[OFR2] PtTeSe4 (space group C2/m): calculated band gap E_g = 0.00 eV
[HSE06] In2Zn3Se6 (space group No. 146): calculated band gap E_g = 1.90 eV
[HISS+SOC] cubic BiRb3, (110) surface plane, 6.3 Å slab (remark: doubtful: the gap is so narrow that the bands may be crossed or inverted): calculated band gap E_g = 0.04 eV
[HSE06] TaIrCu3Ni (space group R3m): calculated band gap E_g = 0.00 eV
[GGA-PBEsol] Ce4N2Se3, (110) film, about 8 Å thick: calculated band gap E_g = 0.00 eV
[vdW-DF-C09] MoHf5Si4 (space group No. 83): calculated band gap E_g = 0.00 eV
[GGA-PBEsol] PdPt4Co (space group No. 123): calculated band gap E_g = 0.00 eV
[HISS] FeMn2Ge (space group No. 216), (110) surface plane, 8.0 Å slab: calculated band gap E_g = 0.00 eV
[r²SCAN] Sc8Se3S3 (space group C2/m): calculated band gap E_g = 0.00 eV
[r²SCAN] TlPrTe2 (space group No. 166): calculated band gap E_g = 0.00 eV
[GGA-PBEsol] Ag2K (space group No. 194), (10-10) surface plane, 5.0 Å slab: calculated band gap E_g = 0.00 eV
[GGA-PBEsol] BeGeN2 (space group Pna21), (100) surface, 7.7 Å film: calculated band gap E_g = 1.30 eV; vs experimental value: bulk BeGeN2 (Pmc21): band gap = 4.9 eV (powder, diffuse reflectance)
[HSE12s] Al3AgNi (space group No. 160), (11-20) surface plane, 7.1 Å slab: calculated band gap E_g = 0.00 eV
[HSE06] Ta3Ir (space group Pm-3n): calculated band gap E_g = 0.00 eV; vs experimental value: band gap = 0 eV (A15, a metal, no gap)
[HSE06] WMoSrS6 (space group No. 5): calculated band gap E_g = 1.20 eV
[HSE03] Rh2P2SeS (space group No. 4): calculated band gap E_g = 1.84 eV